1. Li2Mg3CdSc2Te8 in C2: PET-OMat-S (machine-learned potential) volume 35 Å³/atom
2. cesium copper gold chloride Cs<sub>2</sub>CuAuCl<sub>6</sub> in I4/mmm: hybrid DFT (HSE06) volume 31 Å³/atom
3. Zr<sub>3</sub>Au<sub>2</sub>In intermetallic in P4/mmm: DFT (PBEsol) volume 20 Å³/atom
4. Sr<sub>3</sub>Tl<sub>6</sub>As<sub>4</sub>P<sub>2</sub> in P-1: PET-OMAD-S (machine-learned potential) volume 29 Å³/atom
5. PtAu<sub>8</sub> intermetallic in I4/mmm: EAM (force field) volume 17 Å³/atom
6. CoPt<sub>3</sub>Ni<sub>2</sub>Cu<sub>2</sub>Al<sub>8</sub> in I4mm: DFT (r2SCAN) volume 13 Å³/atom
7. Ce3Rh2 in R-3: MACE-MPA-0 (machine-learned potential) volume 24 Å³/atom
8. barium lanthanum ruthenium antimonide Ba<sub>2</sub>LaRu<sub>6</sub>Sb<sub>6</sub> in Fmmm: PET-OMAD-S (machine-learned potential) volume 23 Å³/atom
9. BaCa2ScTi2O9 in P-3m1: DFT (PBEsol) volume 12 Å³/atom
10. barium copper hafnium sulfide Ba<sub>2</sub>Cu<sub>2</sub>HfS<sub>5</sub> in C2/m: DFT (PBEsol) volume 21 Å³/atom
11. copper zinc cadmium oxide Cu<sub>4</sub>ZnCdO<sub>8</sub> in F-43m: SevenNet-l3i5 (machine-learned potential) volume 11 Å³/atom
12. strontium tin fluoride SrSnF<sub>6</sub> in Immm: hybrid DFT (HSE06) volume 21 Å³/atom
13. triiron silicide (Fe<sub>3</sub>Si) in P6<sub>3</sub>/mmc: SevenNet-0 (machine-learned potential) volume 11 Å³/atom; vs measured: Fe3Si (Fm-3m): volume 11.24 Å³/atom (diffraction)
14. Rb2CaSn in Cmcm: PET-OMAD-S (machine-learned potential) volume 49 Å³/atom
15. vanadium manganese copper silicide V<sub>10</sub>MnCuSi<sub>4</sub> in I-42m: DFT (r2SCAN) volume 13 Å³/atom
16. Li<sub>2</sub>ZnSiSe<sub>2</sub>Te<sub>2</sub> in C2: hybrid DFT (HSE06) volume 25 Å³/atom
17. Ti<sub>4</sub>SnC<sub>2</sub>P in P-6m2: DFT (r2SCAN) volume 14 Å³/atom
18. PoSbBr in P3m1: r2SCAN+D3(BJ) volume 34 Å³/atom
19. AgGaClBr3 in P1: DFT (PBEsol) volume 31 Å³/atom
20. half-Heusler MnIrSn: PET-OMat-S (machine-learned potential) volume 19 Å³/atom; vs measured: volume 19.69 Å³/atom (diffraction)
21. Sn<sub>2</sub>GePb in C2/m: DFT (PBEsol) volume 33 Å³/atom
22. Co<sub>2</sub>Cu<sub>2</sub>Ni<sub>3</sub> intermetallic in P-1: DFT (PBEsol) volume 11 Å³/atom
23. Ba3Mo2O9 in R-3c: DFT (PBEsol) volume 14 Å³/atom
24. LiIO3 in P63: SevenNet-0 (machine-learned potential) volume 14 Å³/atom; vs measured: volume 13.44 Å³/atom (diffraction)
25. Ca2VO4 in Pbam: r2SCAN+D3(BJ)-ATM volume 12 Å³/atom
26. Ga<sub>3</sub>AlPSb<sub>3</sub> in P3m1: hybrid DFT (HSE06) volume 27 Å³/atom
27. Ni<sub>4</sub>Au<sub>3</sub>In<sub>3</sub> intermetallic in P2/m: hybrid DFT (HSE06) volume 17 Å³/atom
28. ordered IrIn<sub>0.2</sub>Ga<sub>0.8</sub> in P4/mmm: SevenNet-l3i5 (machine-learned potential) volume 15 Å³/atom
29. rubidium sodium tantalum selenide RbNa<sub>2</sub>TaSe<sub>4</sub> in I-42m: r2SCAN+D3(BJ) volume 31 Å³/atom
30. TlAlPo<sub>2</sub> in I4/mcm: hybrid DFT (HSE06) volume 34 Å³/atom
31. nickel platinum oxide NiPtO<sub>3</sub> in R-3: SevenNet-l3i5 (machine-learned potential) (remark: not the ground state) volume 11 Å³/atom
32. TaW<sub>4</sub>Mo intermetallic in P2<sub>1</sub>/m: r2SCAN+rVV10 volume 16 Å³/atom